Calculated properties

tetragonal calcium hafnium titanium oxide (Ca$_{2}$HfTiO$_{6}$) [I4/m] was studied in MACE-MPA-0+D3(BJ) (machine-learned potential), where its volume equals 12.1 Å³/atom.
Within HSE, orthorhombic hafnium molybdenum zirconium silicide (HfMoZr$_{2}$Si$_{4}$) [Pmmm] is found to have a volume of 16.8 Å³/atom.
Zn5S2Se2Te [C2/m] was studied in GGA-PBEsol, where its volume equals 18.5 Å³/atom.
Sr2AuCd3 [Imm2] was studied in MACE-MPA-0 (machine-learned potential), where its volume equals 29.4 Å³/atom.
rhombohedral ordered GeS$_{0.5}$Te$_{0.5}$ [R3m] (under biaxial strain of +0.75% in the (0001) plane) was studied in MACE-MPA-0 (machine-learned potential), where its volume equals 24.7 Å³/atom.
Within rVV10, orthorhombic niobium tungsten rhenium selenide (Nb$_{2}$WReSe$_{8}$) [Pmm2] is found to have a volume of 21.9 Å³/atom.
monoclinic nickel gold tin antimonide (Ni$_{3}$AuSn$_{2}$Sb) [Cm] (under biaxial strain of +1% in the (001) plane) was studied in r²SCAN, where its volume equals 17.5 Å³/atom.
MnIrZn4 [C2/m] (+1% uniaxial strain along [100]) was studied in r²SCAN, where its volume equals 13.8 Å³/atom.
tetragonal barium tantalum oxide (BaTa$_{7}$O$_{9}$) [P4/mmm] was studied in OFR2, where its volume equals 12.7 Å³/atom.
FeB-type zirconium monogermanide (under 2 GPa) was studied in OFR2, where its volume equals 18.2 Å³/atom.
Within PET-OMat-S (machine-learned potential), orthorhombic Mn-Al compound Mn$_{3}$Al$_{5}$ [Cmmm] is found to have a volume of 13.8 Å³/atom.
Within r²SCAN, tetragonal CSi$_{5}$Sn$_{2}$ [I-4] is found to have a volume of 19.8 Å³/atom.
Within HSE, orthorhombic Nb-Co-Cu compound NbCo$_{6}$Cu$_{5}$ [Cmmm] (remark: doubtful: it relaxed to a cell whose proportions differ from the given one's by over 8%) is found to have a volume of 12.6 Å³/atom.
Within PET-OMat-S (machine-learned potential), trigonal Ru-Pt-Ni compound Ru$_{6}$PtNi$_{2}$ [P-3m1] (under 3 GPa) is found to have a volume of 13.3 Å³/atom.
tetragonal Sc-Ir-Zn compound Sc$_{3}$IrZn$_{2}$ [I4/mmm] (under biaxial strain of -1% in the (001) plane) was studied in r²SCAN, where its volume equals 17.6 Å³/atom.
rhombohedral Sc-Cd-Cu-Zn compound Sc$_{4}$CdCu$_{2}$Zn [R-3m] (under biaxial strain of +0.75% in the (0001) plane) was studied in GGA-PBEsol, where its volume equals 18.3 Å³/atom.
Within EAM (force field), monoclinic Ag-Cu compound Ag$_{7}$Cu$_{3}$ [C2/m] (under 12 GPa) is found to have a volume of 14.3 Å³/atom.
orthorhombic ordered Mg$_{0.5}$Zn$_{0.5}$Te [Pmn2$_{1}$] (uniaxial [100] strain of +2%) was studied in r²SCAN, where its volume equals 31.3 Å³/atom.
Within GGA-PBEsol, tetragonal lanthanum lutetium aluminum oxide (LaLuAl$_{2}$O$_{6}$) [P4/mmm] is found to have a volume of 10.3 Å³/atom.
Within HSE, tetragonal ordered Zr$_{0.75}$Ti$_{0.25}$O$_{2}$ [I-42m] is found to have a volume of 11.0 Å³/atom.
tetragonal Ir-Co-Ni compound Ir$_{12}$Co$_{2}$Ni [I4/m] (under biaxial strain of +1.6% in the (001) plane) was studied in r²SCAN (remark: doubtful), where its volume equals 13.9 Å³/atom.
monoclinic nickel vanadium oxide (NiVO$_{4}$) [P2/c] (uniaxial [010] strain of -0.75%) was studied in r²SCAN, where its volume equals 9.2 Å³/atom.
cubic Ba-Pt-Sn compound BaPtSn [P2$_{1}$3] was studied in GGA-PBEsol, where its volume equals 29.6 Å³/atom.
Experiment gives Cu2GeSe3 (Cc) a volume of 21.48 Å³/atom (293 K, diffraction). Within GGA-PBEsol, monoclinic copper germanium selenide [Cc] is found to have a volume of 21.2 Å³/atom.